Calculated properties

At the r2SCANh level, CrTeCl (P3m1) shows a band gap calculated with the r2SCANh hybrid functional of 0.95 eV and a difference between the direct and fundamental band gaps (r2SCANh) of 1.52 eV.
At the r2SCANh level, Li4FeSb2 (P4/nmm) shows a band gap calculated with the r2SCANh hybrid functional of 0.96 eV and a difference between the direct and fundamental band gaps (r2SCANh) of 0.23 eV.
At the r2SCANh level, LiCaFeAs$_{2}$ (Cmc2$_{1}$) shows a band gap calculated with the r2SCANh hybrid functional of 0.96 eV and a difference between the direct and fundamental band gaps (r2SCANh) of 0.02 eV.
At the r2SCANh level, LiSr2Fe2N3 (C2/c) shows a band gap calculated with the r2SCANh hybrid functional of 1.37 eV and a difference between the direct and fundamental band gaps (r2SCANh) of 0.18 eV.
According to r2SCANh, LiCrTe2 (P-3m1) has a band gap calculated with the r2SCANh hybrid functional of 0.91 eV and a difference between the direct and fundamental band gaps (r2SCANh) of 0.38 eV.
According to r2SCANh, Fe$_{7}$GaN$_{8}$ (F$\bar{4}$3m) has a band gap calculated with the r2SCANh hybrid functional of 1.60 eV.
At the r2SCANh level, TlCrGeS$_{4}$ (P2/m) shows a band gap calculated with the r2SCANh hybrid functional of 0.74 eV and a difference between the direct and fundamental band gaps (r2SCANh) of 0.32 eV.
In experiments on CrSBr (Pmmn), the optical gap is 1.34 eV (295 K, exciton resonance from polarised reflectance). According to r2SCANh, CrSBr (Pmmn) has a band gap calculated with the r2SCANh hybrid functional of 1.73 eV and a difference between the direct and fundamental band gaps (r2SCANh) of 0.00 eV.